Computed values

compound, symmetry, system, method, remark, result, observed
CdHfO3, "Cm, #8", "neutral vacant oxygen site (site 3 of 6), 30-atom supercell, referenced to the pure elements", PBEsol, doubtful: it includes the strain energy of another functional's geometry, formation energy 4.56 eV, -
M'-type O4TaY, -, "(010) facet, slab thickness = 5.4 Å", PBEsol, -, ionization potential 7.69 eV, -
Cd6S4SeTe, "C222, #21", -, PBE, -, crystal density 4.959 g/cm^3; mean nearest-neighbor separation 2.610 angstrom; lattice constant a 6.092 angstrom; cell parameter along the b axis 18.21 angstrom; unit cell dimension c 6.092 angstrom; mean interatomic distance between selenium and its 4 nearest neighbouring atoms 2.676 angstrom, -
TaW2, "Fmmm, #69", -, PBE, doubtful: it includes the strain energy of another functional's geometry, formation energy per atom -0.06 eV per atom, -
ordered GeS0.5Se0.5, "Pmc2_1, #26", "two-dimensional crystal, N = 3 layers", PBE, doubtful, ionization potential 4.43 eV, "GeS0.5Se0.5 (alloy, Pnma): ionisation energy 5.6 eV (XPS)"
InNi2Sb, "Pmn2_1, #31", "(100) facet, slab thickness = 3.8 Å", PBE, -, surface energy 0.82 J m⁻², -
CaSiSr, "Pnma, #62", -, LDA, -, formation energy per atom -0.52 eV per atom, -
B1 PbS, -, "(001) facet, slab thickness = 8.9 Å", HSE06@PBE, -, ionization potential 4.67 eV, PbS (Fm-3m): ionisation energy 5 eV (photoemission threshold)
Cl4Cr3O4V, -, two-dimensional crystal, PBE, -, mean in-plane stiffness (2D Young's modulus) 118.4 N/m; maximum local spin moment 2.443 μB; mixing energy relative to isostructural CrOCl and VOCl sheets 4.865 meV atom⁻¹, -
ordered Hg0.4Zn0.6S0.4Te0.6, "Cm, #8", "aluminum dopant on a zinc site (site 1 of 3), 1/9 substitution", PBEsol, -, theoretical energy separation between the highest filled and lowest empty states 0.000 eV, -
Al3AsPSb, "P3m1, #156", "tin dopant on a phosphorus site, 1/4 substitution", LDA, doubtful: it includes the strain energy of another functional's geometry, substitution energy E_sub 1.99 eV, -
scheelite O4SrW, "I4_1/a, #88", "(001) facet, slab thickness = 5.9 Å", MACE-MPA-0 (machine-learned potential), -, surface energy 0.47 J m⁻², -
ilmenite-type MgSnO3, R-3, -, rigid-ion Morse (force field), -, volume per atom 11.5 Å³/atom, -
FeNi, "P-6m2, #187", "(11-20) facet, slab thickness = 5.0 Å", PBE, -, surface energy 2.18 J m⁻², -
ordered Ga0.75Al0.25As, "P3m1, #156", "(11-20) facet, slab thickness = 4.0 Å", PBEsol, -, theoretical minimum direct energy gap 1.809 eV, "Ga0.75Al0.25As (alloy, F-43m): band gap 1.81 eV (film, 300 K, direct, reflectivity)"
CaSb2Zn2, "P-3m1, #164", -, LDA, -, D(E) averaged from about 0.4 eV below to about 0.4 eV above E_F 0.052 states/eV per atom, -
PtRh, "R-3m, #166", -, r2SCAN, -, lattice constant a 2.741 angstrom; unit cell dimension c 13.39 angstrom, -
Al2Ga2PtZn, "R3m, #160", "neutral platinum-on-gallium antisite defect (4-fold site), cell size N_atoms = 24", PBE, -, D(E) averaged from about 0.4 eV below to about 0.4 eV above E_F 0.356 states/eV per atom, -
B6Ca, "Pm-3m, #221", -, LDA, doubtful: it includes the strain energy of another functional's geometry, formation energy per atom -0.39 eV per atom, "formation enthalpy -28.6 kcal/mol, or -0.177 eV/atom (298 K)"
CoCuAl, F-43m, "Zn substituting for Co, 1 in 8", PBEsol, -, D(E) averaged from about 0.4 eV below to about 0.4 eV above E_F 0.988 states/eV per atom, -
ordered Hf0.5Zr0.5C, "R-3m, #166", "neutral hafnium-on-zirconium antisite defect, cell size N_atoms = 28", revPBE, -, D(E) averaged from about 0.4 eV below to about 0.4 eV above E_F 0.137 states/eV per atom, -
ordered Cd0.75Hg0.25Te, "P-43m, #215", -, PBE, -, volume per atom 36.4 Å³/atom, -
ordered Sn0.25Ge0.75S1.5Se0.5, "P1, #1", -, r2SCAN, -, volume per atom 26.4 Å³/atom, -
wurtzite GaP, -, "(11-20) facet, slab thickness = 3.8 Å", rSCAN, -, ionization potential 6.10 eV, GaP (F-43m): ionisation energy 5.86 eV